Simulation summary

crystal & space group & system & theory & remark & calculated bandgap [eV] & lab value \\
\hline
ordered Hf$_{0.25}$Ti$_{0.75}$O$_2$ & Cm & ε$_{biax}$ = -3.6% in the (001) plane, all other strains zero & DFT-PBEsol & - & 3.11 & - \\
gallium monotelluride (GaTe) & - & 2D sheet, in the unit cell of GaSe & HSE06@PBE & - & 1.31 & - \\
TiTa$_5$Ru$_6$ & P2/m & (010) plane strained biaxially by -3% & DFT (r2SCAN) & - & 0.00 & - \\
ferroelectric orthorhombic zirconium(IV) oxide & - & uniaxial strain ∥ [100]: +2.4% & HSE06@PBE & - & 5.88 & unstrained ZrO2 (phase not stated): band gap = 5.8 eV \\
H$_3$AlS$_3$ & P2$_1$2$_1$2$_1$ & - & LAK & - & 3.42 & - \\
δ-GaSe & P63mc & - & HSE06@PBE & - & 1.55 & GaSe (P63mc): band gap = 3.0 eV (film, 2 layers, 77 K, scanning tunnelling spectroscopy) \\
tetragonal BaTiO3 & P4mm & -1% uniaxial strain along [100] & DFT-PBEsol & - & 1.86 & unstrained BaTiO3 (perovskite, P4mm): band gap = 3.3 eV (approximate) \\
PbSnMgS$_3$ & I4mm & - & DFT-PBEsol & - & 0.48 & - \\
ordered Cs$_{0.5}$Rb$_{0.5}$Cl & P-3m1 & - & PBE0 & - & 6.98 & - \\
LaTiAl$_2$O$_6$ & P-3m1 & - & DFT (r2SCAN) & - & 0.00 & - \\
beta-trisilicon tetranitride & P6$_3$/m & external pressure of 20 GPa & HSE06@PBE & - & 6.03 & Si3N4 (amorphous) at ambient pressure: band gap = 5.0 eV (stoichiometric) \\
cadmium monosulfide (CdS) & P6$_3$mc & - & DFT-PBEsol & - & 1.04 & CdS (hexagonal (greenockite)): band gap = 2.42 eV (direct) \\
InGaPAs & P-4m2 & -1.2% biaxial strain in the (110) plane & rev-vdW-DF2 & doubtful: the gap is so narrow that the bands may be crossed or inverted & 0.09 & - \\
gallium monosulfide (GaS) & - & 2D sheet, ε$_{biax}$ = +3.6% in plane & r²SCAN+SOC & - & 2.00 & - \\
MnFeGe4 & I422 & +1% biaxial strain in the (100) plane & DFT-PBE & - & 0.00 & - \\
ScInAl$_2$O$_6$ & R3 & (10-10) plane strained biaxially by +1% & DFT-PBEsol & - & 3.40 & - \\
NaGeI3 & R3m & - & HSE06@PBE & - & 1.45 & - \\
ordered Hf$_{0.5}$Zr$_{0.5}$O$_2$ & Pc & (001) plane strained biaxially by -0.5% & HSE06@PBE & - & 5.99 & - \\
La$_2$YLuO$_6$ & P3m1 & uniaxial strain ∥ [0001]: +0.5% & DFT-PBE & - & 4.05 & - \\
CoNiSi4 & P4/mmm & -2% uniaxial strain along [001] & DFT (r2SCAN) & - & 0.00 & - \\
SrHfO3 & Imma & +3% biaxial strain in the (001) plane, other dimensions held & HSE06@PBE & - & 5.60 & unstrained SrHfO3 (cubic perovskite, Pm-3m): band gap = 6.1 eV \\
PbCaSb4O12 & P-31m & -2% uniaxial strain along [1-100] & DFT (LDA) & - & 2.41 & - \\
TiMoC2 & P4/mmm & on the lattice of TiZrC2 & WC & - & 0.00 & - \\
ScAl$_2$BN$_4$ & Cm & - & optB88-vdW & - & 2.02 & - \\